Simulation summary

## CuFr<sub>2</sub>Cl<sub>5</sub> (P4/mmm, #123)
AM05 results
V/N: 34.7 Å^3/atom

## AlAgTe<sub>2</sub> (I-42d, #122)
AM05 results
V/N: 30.2 Å^3/atom
experiment: volume = 29.31 Å³/atom (diffraction)